Calculated properties

CsAu (caesium auride) (space group Pm-3m), under uniaxial strain of -2.4% in the [001] direction by DFT-PBE (remark: doubtful) => mean electron mass 0.23 electron masses
AlBP2 (space group P3m1), +0.5% biaxial strain in the (11-20) plane by DFT-r2SCAN => mean electron mass 0.29 electron masses
Si2N2O (space group Cmc21), at 4 GPa by PBE+D3(BJ) => mean electron mass 0.56 electron masses
In2GaN3 (space group Immm) by DFT-PBEsol => mean electron mass 0.09 electron masses
zinc-blende cadmium(II) telluride (space group F-43m) by AM05+SOC => mean electron mass 0.04 electron masses [expt.: electron mass 0.1 m_e (zincblende, 300 K)]
niningerite (magnesium monosulfide), (001) plane strained biaxially by -1% by MS2 => mean electron mass 0.35 electron masses
LiPN2 (space group I-42d), uniaxially strained by +2% along [100], zero transverse strain by DFT-r2SCAN => mean electron mass 0.45 electron masses
clausthalite (lead monoselenide), under uniaxial strain of +1.5% in the [001] direction by WC => mean electron mass 0.12 electron masses [expt.: unstrained PbSe (Fm-3m): electron mass 0.07 m_e (300 K)]
K2CaMgF6 (potassium calcium magnesium fluoride) (space group Fm-3m) by DFT-PBEsol => mean electron mass 0.53 electron masses
cristobalite-type BPO4 (space group I-4), at 1.5 GPa by PW91 => mean electron mass 0.58 electron masses
antifluorite Li2Se (space group Fm-3m) by DFT-PBEsol => mean electron mass 0.37 electron masses
HfPtSi (hafnium platinum silicide) (space group F-43m) by DFT-PBEsol => mean electron mass 1.05 electron masses
ZB indium monophosphide by DFT-PBE => mean electron mass 0.04 electron masses [expt.: electron mass 0.079 m_e (298 K, density-of-states)]
In2GaP3 (space group I-4m2), on the lattice of In2AlP3 by DFT-PBE => mean electron mass 0.06 electron masses
MgZnO2 (magnesium zinc oxide) (space group P4/mmm), (001) plane strained biaxially by -1.2% by PW91 => mean electron mass 0.23 electron masses
B1 magnesium monoxide, under uniaxial strain of +0.8% in the [001] direction by PBE+D3 => mean electron mass 0.35 electron masses
rhombohedral potassium metaniobate, -2.25% (0001) biaxial strain, out-of-plane dimension fixed by DFT-PBE => mean electron mass 0.56 electron masses
caesium silver antimony chloride double perovskite, pressure: 2 GPa by DFT-r2SCAN => mean electron mass 0.36 electron masses
CaZn2As2 (calcium zinc arsenide) (space group P-3m1), pressure: 2 GPa by DFT-PBEsol (remark: doubtful) => mean electron mass 0.22 electron masses
K2CdCl4 (potassium cadmium chloride) (space group I4/mmm) by DFT-r2SCAN => mean electron mass 0.51 electron masses
BeCdSSe (space group P3m1), (0001) plane strained biaxially by -2.25% by optB86b-vdW => mean electron mass 0.13 electron masses
HfNiGe (hafnium nickel germanide) (space group F-43m) by WC => mean electron mass 0.61 electron masses
wurtzite zinc monosulfide, pressure: 2.5 GPa by DFT-PBEsol => mean electron mass 0.18 electron masses [expt.: ZnS (P63mc) at ambient pressure: electron mass 0.28 m_e (experimental value quoted from Madelung's 1992 compilation)]
NaLi5S3 (sodium lithium sulfide) (space group Imm2) by WC (remark: doubtful) => mean electron mass 0.43 electron masses